DFT results

formula	symmetry	system	theory	remark	result	experiment
zinc-blende CdTe	-	-	LDA	-	shear modulus (Hill average) 15.20 GPa; Young's modulus (Hill average) 41.00 GPa; elastic constant C11 57.60 GPa; elastic constant C12 38.98 GPa; elastic constant C44 21.11 GPa	shear modulus 13.9 GPa (polycrystal), Young's modulus 36.5 GPa, C11 53.3 GPa (single crystal, 293 K, ultrasonic), C12 36.8 GPa (298 K), C44 20.44 GPa (single crystal, 293 K, ultrasonic)
HfZr3S8	Amm2	-	PBEsol	-	volume 19.9 Å³ per atom	-
Al₂AsBr	Cm	-	PBE+D3(BJ)	-	density 3.197 g/cm³; mean distance to the nearest neighbour 2.437 Å; lattice constant a 16.72 Å; lattice constant b 3.935 Å; lattice constant c 10.61 Å; β of the conventional cell 111.3 °	-
Na₂TaVO₆	P4/mmm	-	r2SCAN	-	net magnetic moment 0.00 μB per atom	-
TiWN	P3m1	-	r2SCAN	-	volume 12.1 Å³ per atom	-
CO2	P3221	at 7.5 GPa	PBEsol	-	mean electron effective mass 1.06 electron masses	-
Ga₃CeO₄	Amm2	at 15 GPa	PBE	-	density of states at the Fermi level 0.586 states/eV per atom; spin polarisation near the Fermi level 44.22 %; largest spin moment on one atom 0.481 μB	-
Pb₂GeSi₅	Cmm2	-	WC	doubtful: it includes the strain energy of another functional's geometry	formation energy 0.27 eV per atom	-
RuCoNi₂Al₄	R-3m	ε_biax = +0.8% in the (0001) plane	PBE	-	net magnetic moment 0.16 μB per atom	-
AuPb₂Sn₂	Ccc2	-	r2SCAN	-	formation energy -0.01 eV per atom	-
Si₃GeSn₂	Imm2	ε_biax = +2% in the (001) plane	RPBE	-	theoretical band gap 0.00 eV	-
BaPbSn₂O₆	P4/mmm	-3% strain applied along the [110] axis	PBE	-	energy relative to the unstrained cell 9.181 meV/atom; uniaxial stress, positive in tension -6.694 GPa	-
MnFe₂Al	R-3m	ε_biax = -2% in the (11-20) plane	LDA	-	strain normal to the (11-20) plane 1.226 %	-
In₃GaSe₂S₂	P3m1	ε_biax = -3% in the (0001) plane	PBEsol+D3(BJ)	-	mean electron effective mass 0.13 electron masses	-
TlTe	I4/mcm	ε_biax = -2% in the (100) plane	PBEsol	doubtful	density of states within about 0.4 eV of the Fermi level 0.233 states/eV per atom	-
C₃Si	P-4m2	ε_biax = +2% in the (001) plane	GW (G0W0 from PBE)	-	theoretical band gap 2.48 eV	-
SnSiO₄	P2₁	-	HSE06@PBE	-	theoretical smallest direct gap 4.372 eV	-
MoCo	R-3m	ε_biax = +1.5% in the (0001) plane	r2SCAN	-	net magnetic moment 0.00 μB per atom	-
PbCdS2	I4/mcm	-	r2SCAN	-	formation energy -0.58 eV per atom	-
ZnGeN₂	R3m	-	LDA	-	bulk modulus 177 GPa	-
Mn₂IrCo	C2/m	at 5 GPa	PBEsol	not the ground state	theoretical band gap 0.00 eV	-
Mo2S2SeTe	P3m1	-1.2% biaxial strain in the (0001) plane	PBE+D3(BJ)	-	theoretical smallest direct gap 0.671 eV	-
AlN	F-43m	-	r2SCAN	-	volume 10.4 Å³ per atom	AlN (P63mc): volume 10.43 Å³/atom (diffraction)
Pb2ZrHfO6	P4/mmm	-	LDA	-	volume 13.7 Å³ per atom	-